DFT results

TiTaO$_4$ (No. 65) by r2SCAN+U → magnetic moment 0.00 μB per atom
K$_4$NbSb$_3$O$_{12}$ (No. 166), compare: mixture by RPBE against the same mixture → RPBE energy relative to the mixture of competing phases 29 meV/atom
Cs2BiCl6 (Fm-3m) by r2SCAN+rVV10 → magnetic moment 0.00 μB per atom
Li4Mn2Sn3O10 (Pmmm) by a learned potential, on a structure that the potential relaxed and DFT didn't → mean atomic volume of the structure optimised with a machine-learned potential and not with DFT 10.57 Å^3/atom, formation energy from a machine-learning potential on its own relaxed structure without DFT relaxation -2.085 eV/atom, MLIP energy above competing phases (MLIP-relaxed structure, no DFT relaxation) 46 meV/atom
KAuF$_6$ (No. 148) by DFT-HSE06 → calculated direct band gap 4.46 eV
CeMg$_5$As$_4$ (No. 12) by DFT-PBE → ΔH$_f$ -0.71 eV/atom
Ba$_2$H$_3$I (No. 164) by HSEsol → ΔH$_f$ -1.04 eV/atom
ScV4N5 (R-3m) by DFT-r2SCAN → calculated bandgap energy 0.00 eV
Nb$_5$Rh$_3$ (No. 115) by DFT-PBE → ΔH$_f$ -0.32 eV/atom
EuTaCN (No. 160) by DFT-r2SCAN → modulus of elasticity in shear 139 GPa, E 337 GPa
EuAuGe (Imm2) by DFT-r2SCAN → maximum magnetic moment on an individual atom 6.83 μ_B, saturation magnetic polarisation J$_s$ 1.24 T, abs((N_↑ − N_↓)/(N_↑ + N_↓)) at E$_F$ 76 %, FM stabilisation energy against the most favourable competing order 17 meV per magnetic atom
NaSr$_2$TcO$_6$ (No. 14) by DFT-r2SCAN → calculated direct band gap 1.79 eV
LiUSb2 (P4/nmm) by r2SCAN+rVV10 → theoretical density 8.20 g/cm^3, E$_{coh}$ 3.95 eV/atom, DOS at E$_F$ 0.451 per eV per atom
SrLaCuCrO$_5$ (No. 12) by DFT-r2SCAN → calculated bandgap energy 0.25 eV
L12 ScIr$_3$ by DFT-PBE → ΔH$_f$ -0.60 eV/atom
Na$_6$O(SO$_4$)S (No. 216) by DFT-r2SCAN → theoretical density 2.26 g/cm^3, decomposition energy (negative if stable) 76 meV/atom, E$_{coh}$ 3.64 eV/atom
LiLu$_5$S$_8$ (No. 12) by DFT-HSE06 → calculated direct band gap 2.23 eV
B2 GdAg by DFT-r2SCAN → average volume per atom 24.5 Å^3/atom [observed: volume 24.51 Å³/atom (diffraction)]
LuSeF (No. 62) by r2SCAN+rVV10 → theoretical density 7.56 g/cm^3, decomposition energy (negative if stable) 2 meV/atom, E$_{coh}$ 5.87 eV/atom
Sr2IrVO6 (C2/m) by DFT-r2SCAN → theoretical density 7.29 g/cm^3, E$_{coh}$ 5.70 eV/atom
AgHfBS$_4$ (No. 63) by DFT-r2SCAN → ΔH$_f$ -0.82 eV/atom
MnNi$_3$P (No. 129) by r2SCAN+rVV10 → ΔH$_f$ -0.36 eV/atom
AuCrO2 (R-3m) by DFT-r2SCAN → maximum magnetic moment on an individual atom 2.45 μ_B, saturation magnetic polarisation J$_s$ 0.00 T, FM stabilisation energy against the most favourable competing order -6 meV per magnetic atom
Bi$_2$MgI$_2$ (No. 166) by r2SCAN+rVV10 → magnetic moment 0.00 μB per atom